{"compound": "trigonal In4Ag3Au", "space_group": "P3m1", "method": "RPBE", "calculated band gap [eV]": 0.0}
{"compound": "orthorhombic ordered CdSe0.25Te0.75", "space_group": "Pmm2", "method": "HSE06@PBE", "calculated band gap [eV]": 1.2}
{"compound": "tetragonal ordered Cs0.5K0.5F", "space_group": "P4/mmm", "method": "HSEsol", "calculated band gap [eV]": 6.9}
{"compound": "Al5In3P2As2Sb4", "space_group": "Cm", "system": "+0.8% biaxial strain in the (010) plane", "method": "DFT (PBEsol)", "calculated band gap [eV]": 0.4}
{"compound": "tetragonal ordered Hf0.5Zr0.5O2", "space_group": "P4/mmm", "method": "mBJ", "calculated band gap [eV]": 4.6}
{"compound": "orthorhombic In2B4N3P3", "space_group": "Amm2", "system": "at a pressure of 8 GPa", "method": "DFT-LDA", "calculated band gap [eV]": 0.0}
{"compound": "monoclinic AlGaSc2O6", "space_group": "Cm", "method": "B3LYP", "calculated band gap [eV]": 4.9}
{"compound": "lithium niobite (LiNbO2)", "method": "GW (G0W0 from PBE)", "calculated band gap [eV]": 2.4}
{"compound": "hexagonal perovskite cesium magnesium trichloride", "method": "PBE0@PBE", "calculated band gap [eV]": 7.2, "experiment": "band gap 8.5 eV"}
{"compound": "Pd (palladium)", "system": "at a pressure of 5 GPa", "method": "LDA (VWN)", "calculated band gap [eV]": 0.0, "experiment": "Pd (Fm-3m) at ambient pressure: band gap 0 eV (a metal, no gap)"}
{"compound": "CdZnSe2", "space_group": "P3m1", "method": "PBE0@PBE", "calculated band gap [eV]": 2.3, "experiment": "CdZnSe2 (alloy, F-43m): band gap 2.1 eV (experimental value quoted from Adachi's 2009 compilation)"}
{"compound": "monoclinic Ni3Pt4CoSi8", "space_group": "Pm", "system": "+1.6% [001] uniaxial strain", "method": "DFT (PBE)", "calculated band gap [eV]": 0.0}